Computed values

Task: estimate the DFT (PBEsol) result for CeIrAs (cerium iridium arsenide) (P63/mmc).
Answer: single-crystal elastic constant C44 38.42 GPa and polycrystalline Poisson's ratio ν (Hill average) 0.419

Q: What does r2SCAN+rVV10 give for WMoTe4 (P-6m2) (at 2 GPa)?
A: The calculated lowest direct band-gap energy E_dir is 1.028 eV.

Task: estimate the GFN1-xTB (tight binding) result for B2NP (P3m1).
Answer: CBM effective mass 0.74 m_e

Q: What does DFT (PBE) give for NbFeP (niobium iron phosphide) (Pnma)?
A: The highest spin magnetic moment among all atomic sites is 0.000 Bohr magnetons.

Task: estimate the PBE+D3(BJ) result for InGaZnO4 (R3m) (-3% uniaxial strain along [11-20]).
Answer: directional harmonic mean hole mass ⟨1/m_h*⟩⁻¹ 1.080 m_e

Task: estimate the PBEsol0 result for LiNbO3-type ZnTiO3 (R3c) (uniaxially strained by +1.5% along [1-100]).
Answer: calculated lowest direct band-gap energy E_dir 5.257 eV
In experiments on unstrained ZnTiO3 (R-3), the band gap is 3.1 eV.

Task: estimate the DFT (PBEsol) result for calcite-type InBO3 (R-3c) (biaxial ε_∥ = -4.5%, (10-10) plane).
Answer: cell volume per atom 10 Å^3/atom
As measured, unstrained InBO3 (R-3c) has a volume of 10.36 Å³/atom (296 K, diffraction).

Task: estimate the DFT (PBE) result for Ta2Ge (tantalum germanide) (P-3m1).
Answer: average DOS within approximately ±0.2 eV of the Fermi level 0.441 states/eV per atom and mean Fermi speed 3.716 10⁵ m/s

Task: estimate the DFT (PBEsol) result for alpha-CsCl (Pm-3m) (+1.5% biaxial strain in the (111) plane, other dimensions held).
Answer: ε(0) 9
Experimentally, unstrained CsCl (Pm-3m) has a static permittivity of 7.2 (table mostly at 300 K).

Q: What does DFT (PBEsol) give for NbAg (P4/mmm) (-1.5% biaxial strain in the (001) plane)?
A: The out-of-plane strain normal to (001) is 1.663 %.

Task: estimate the DFT (PBEsol) result for K2TaSbO6 (P4/mmm).
Answer: CBM effective mass 0.23 m_e

Task: estimate the DFT (PBE) result for Nb3N2 (niobium nitride) (R-3m) (biaxial ε_∥ = +1%, (0001) plane).
Answer: out-of-plane strain normal to (0001) -0.893 %

Task: estimate the DFT (PBEsol) result for Ba7CaZr8O24 (barium calcium zirconium oxide) (Pm-3m) (remark: doubtful: it includes the strain energy of another functional's geometry).
Answer: formation energy from the elements -3.4 eV per atom

Task: estimate the DFT (PBE) result for intermetallic La2Fe15Co2 (R-3m).
Answer: highest spin magnetic moment among all atomic sites 2.500 Bohr magnetons

Task: estimate the MACE-MPA-0 (machine-learned potential) result for wurtzite BeSe (biaxial ε_∥ = +3%, (0001) plane).
Answer: cell volume per atom 19 Å^3/atom

Q: What does DFT (PBEsol) give for intermetallic AgAuSn (I4/mmm) (uniaxially strained by +1.5% along [110])?
A: The cell volume per atom is 20 Å^3/atom.